Computed values

Compound	Space group	Functional	Remark	Formation energy [eV per atom]	lab value
CGe$_3$Si$_2$	P3m1	PET-OMat-S (machine-learned potential)	-	0.34	-
Pb2SnTiO6	I4/m	MACE-MPA-0 (machine-learned potential)	-	-1.99	-
AgCu$_5$Pt$_2$	Cmmm	DFT (PBE)	doubtful: it includes the strain energy of another functional's geometry	-0.06	-
InN$_2$Ti	P4/mmm	PET-OMat-S (machine-learned potential)	-	-0.46	-
SSeW	P$\bar{6}$m2	PBE+D3(BJ)	-	-0.74	-
BaK2S2	P-3m1	MACE-MPA-0 (machine-learned potential)	-	-1.43	-
Ti$_7$V	P$\bar{6}$m2	DFT (PBE)	doubtful: it includes the strain energy of another functional's geometry	0.07	-
CoNi$_2$Pd$_2$	R3m	AM05	doubtful: it includes the strain energy of another functional's geometry	0.08	-
LaZn	Pm$\bar{3}$m	r2SCAN+rVV10	-	-0.33	formation enthalpy -60 kJ/mol (give or take 0.053, at 298 K, by solution calorimetry in tin)
TaVCN	P-6	SCAN	doubtful: it includes the strain energy of another functional's geometry	-0.65	-
O$_6$PbRu$_2$Sr	Amm2	DFT-LDA	-	-1.82	-
TiC2O6	C222	DFT (PBEsol)	-	-1.62	-